Calculated properties

monoclinic ordered Mg0.375Cd0.125Zn0.5O (space group Pm), +1.2% isotropic strain within the (001) plane
functional: DFT (r2SCAN)
lattice constant a: 5.301 Å
lattice constant b: 6.701 Å
lattice parameter c: 5.613 Å
theoretical density: 4.788 g/cm³
mean nearest-neighbor separation: 1.983 Å
shortest bond length from Cd to its first coordination sphere: 2.169 Å

hexagonal Mn3Sn (space group P6_3/mmc), -0.5% isotropic strain within the (0001) plane
functional: DFT-PBEsol
lattice constant a: 5.340 Å
lattice parameter c: 4.260 Å
theoretical density: 8.948 g/cm³
mean nearest-neighbor separation: 2.487 Å
shortest bond length from Mn to its first coordination sphere: 2.425 Å
longest Mn–X distance (X = first-shell neighbor): 2.915 Å

ZrTaSi2 (space group Pmmm), at 4 GPa
functional: DFT-PBE
lattice constant a: 3.716 Å
lattice constant b: 3.786 Å
lattice parameter c: 4.692 Å
theoretical density: 8.260 g/cm³
mean nearest-neighbor separation: 2.652 Å
shortest bond length from Ta to its first coordination sphere: 2.652 Å

cubic Ga4Mn (space group Im-3m)
functional: DFT-PBE
lattice constant a: 5.611 Å
theoretical density: 6.276 g/cm³
mean nearest-neighbor separation: 2.430 Å
shortest bond length from Ga to its first coordination sphere: 2.430 Å
longest Ga–X distance (X = first-shell neighbor): 2.430 Å
measured: a = 5.596 Å (cubic PtHg4 type, 300 K, powder X-ray diffraction)

trigonal Ga3N2P (space group P3m1)
functional: DFT-PBEsol
lattice constant a: 3.386 Å
lattice parameter c: 16.86 Å
theoretical density: 5.318 g/cm³
mean nearest-neighbor separation: 2.030 Å

trigonal ordered In0.5Al0.5P0.5Sb0.5 (space group P3m1), -3% isotropic strain within the (11-20) plane
functional: DFT-PBE
lattice constant a: 4.187 Å
lattice parameter c: 6.924 Å
theoretical density: 4.529 g/cm³
mean nearest-neighbor separation: 2.532 Å
shortest bond length from Al to its first coordination sphere: 2.471 Å
longest Al–X distance (X = first-shell neighbor): 2.643 Å

cubic TiV2 (space group Fd-3m), uniaxial strain ∥ [111]: +0.75%
functional: DFT (r2SCAN)
lattice constant a: 7.091 Å
theoretical density: 5.580 g/cm³
mean nearest-neighbor separation: 2.644 Å
shortest bond length from Ti to its first coordination sphere: 2.929 Å
longest Ti–X distance (X = first-shell neighbor): 3.101 Å
average Poisson strain: -0.422 %

FeOCl-type BrNTi, uniaxial strain ∥ [001]: -1.5%
functional: PBE+D3(BJ)
lattice constant a: 3.350 Å
lattice constant b: 3.929 Å
lattice parameter c: 8.141 Å
theoretical density: 4.394 g/cm³
mean nearest-neighbor separation: 2.198 Å
shortest bond length from N to its first coordination sphere: 2.001 Å
measured: BrNTi (Pmmn): a = 3.927, b = 3.349, c = 8.332 Å (on the paper's own axes)

CsKOs4O12 (space group I-4m2)
functional: DFT-PBEsol
remark: doubtful: the cells may differ in a second way, such as a distortion that only some of them made, so their differences needn't come from the stated change
lattice constant a: 7.132 Å
lattice parameter c: 10.12 Å
K-site bond length averaged over the 6 nearest neighbours: 3.120 Å

monoclinic ordered In2S1.5Se1.5 (space group P2/m), +1.5% isotropic strain within the (001) plane
functional: r²SCAN+D3(BJ)
lattice constant a: 6.808 Å
lattice constant b: 3.935 Å
lattice parameter c: 9.235 Å
theoretical density: 5.319 g/cm³
mean nearest-neighbor separation: 2.629 Å
shortest bond length from In to its first coordination sphere: 2.539 Å

ZrSnHf2Si4O16 (space group Immm), -2.4% biaxial strain in the (001) plane
functional: DFT-PBE
lattice constant a: 6.239 Å
lattice constant b: 6.410 Å
lattice parameter c: 12.10 Å
theoretical density: 6.417 g/cm³
mean nearest-neighbor separation: 1.839 Å
shortest bond length from Hf to its first coordination sphere: 2.043 Å

CdHgTe2 (space group R3m), +4.5% uniaxial strain along [0001]
functional: DFT-PBEsol
lattice constant a: 4.537 Å
lattice parameter c: 23.47 Å
theoretical density: 6.768 g/cm³
mean nearest-neighbor separation: 2.824 Å
shortest bond length from Cd to its first coordination sphere: 2.818 Å
longest Cd–X distance (X = first-shell neighbor): 2.855 Å

rhombohedral AuSSbSe (space group R3m), at 3 gigapascals
functional: DFT-PBEsol
lattice constant a: 3.948 Å
lattice parameter c: 23.04 Å
theoretical density: 6.883 g/cm³
mean nearest-neighbor separation: 2.385 Å
shortest bond length from Se to its first coordination sphere: 2.364 Å
longest Se–X distance (X = first-shell neighbor): 2.364 Å

trigonal CrMoN2 (space group P3m1), uniaxial strain ∥ [1-100]: -1%
functional: DFT-PBE
lattice constant a: 5.579 Å
lattice parameter c: 5.410 Å
theoretical density: 7.964 g/cm³
mean nearest-neighbor separation: 2.047 Å
shortest bond length from Mo to its first coordination sphere: 2.043 Å
longest Mo–X distance (X = first-shell neighbor): 2.183 Å

hexagonal Pd2Si, -1% isotropic strain within the (0001) plane
functional: DFT (LDA)
lattice constant a: 6.351 Å
lattice parameter c: 3.482 Å
theoretical density: 9.868 g/cm³
mean nearest-neighbor separation: 2.419 Å
shortest bond length from Si to its first coordination sphere: 2.368 Å
longest Si–X distance (X = first-shell neighbor): 2.616 Å
measured: unstrained Pd2Si (C22, P-62m): a = 6.49, c = 3.43 Å; unstrained Pd2Si (P-62m): density = 9.6 g/cm³

hexagonal MoN2V (space group P6_3/mmc), -1.6% isotropic strain within the (0001) plane
functional: DFT-PBE
lattice constant a: 2.750 Å
lattice parameter c: 11.12 Å
theoretical density: 7.974 g/cm³
mean nearest-neighbor separation: 2.081 Å
shortest bond length from V to its first coordination sphere: 2.049 Å
longest V–X distance (X = first-shell neighbor): 2.049 Å

rhombohedral Ag2Ge2O3 (space group R-3m), at 1.5 gigapascals
functional: DFT-PBEsol
lattice constant a: 5.552 Å
lattice parameter c: 10.99 Å
theoretical density: 6.947 g/cm³
mean nearest-neighbor separation: 2.076 Å
shortest bond length from Ag to its first coordination sphere: 2.433 Å
longest Ag–X distance (X = first-shell neighbor): 2.776 Å

monoclinic ordered InP0.5As0.25Sb0.25 (space group Cm)
functional: DFT-PBE
lattice constant a: 14.49 Å
lattice constant b: 4.368 Å
lattice parameter c: 7.587 Å
theoretical density: 5.043 g/cm³
mean nearest-neighbor separation: 2.626 Å
interaxial angle β in the conventional cell: 100.0 deg

orthorhombic NiO8P2Sn (space group Pmc2_1)
functional: PBE+U
lattice constant a: 5.900 Å
lattice constant b: 4.933 Å
lattice parameter c: 10.01 Å

KNi2Se2 (space group I4/mmm), at 1.5 GPa
functional: DFT-PBE
lattice constant a: 3.933 Å
lattice parameter c: 12.82 Å
theoretical density: 5.266 g/cm³
mean nearest-neighbor separation: 2.570 Å
measured: KNi2Se2 (ThCr2Si2-type tetragonal, I4/mmm) at ambient pressure: a = 3.893, c = 13.316 Å (15 K, neutron powder diffraction)

brookite O2Ti, -0.8% isotropic strain within the (010) plane
functional: DFT-PBEsol
lattice constant a: 5.085 Å
lattice constant b: 9.257 Å
lattice parameter c: 5.400 Å
theoretical density: 4.174 g/cm³
mean nearest-neighbor separation: 1.876 Å
shortest bond length from O to its first coordination sphere: 1.857 Å
measured: O2Ti (Pbca): a = 5.138 Å (single crystal, 298 K, single-crystal X-ray diffraction, on the paper's own axes); unstrained O2Ti (brookite, Pbca): density = 4.14 g/cm³ (specific gravity of mineral)

Ti2Nb2CoRu3 (space group Fmmm), -0.75% biaxial strain in the (100) plane
functional: DFT-PBEsol
remark: doubtful
lattice constant a: 6.204 Å
lattice constant b: 8.587 Å
lattice parameter c: 8.661 Å
theoretical density: 9.266 g/cm³
mean nearest-neighbor separation: 2.648 Å
shortest bond length from Nb to its first coordination sphere: 2.648 Å

orthorhombic Pb3Se2Te (space group Immm), uniaxial strain ∥ [010]: -1.6%
functional: DFT-PBE
lattice constant a: 4.479 Å
lattice constant b: 6.257 Å
lattice parameter c: 13.45 Å
theoretical density: 7.990 g/cm³
mean nearest-neighbor separation: 3.112 Å
shortest bond length from Pb to its first coordination sphere: 3.103 Å

trigonal LuNi3Sb3Y2 (space group P3m1), uniaxial strain ∥ [11-20]: +1%
functional: DFT-PBE
lattice constant a: 4.481 Å
lattice parameter c: 10.93 Å
theoretical density: 7.764 g/cm³
mean nearest-neighbor separation: 2.714 Å
shortest bond length from Sb to its first coordination sphere: 2.670 Å
longest Sb–X distance (X = first-shell neighbor): 2.769 Å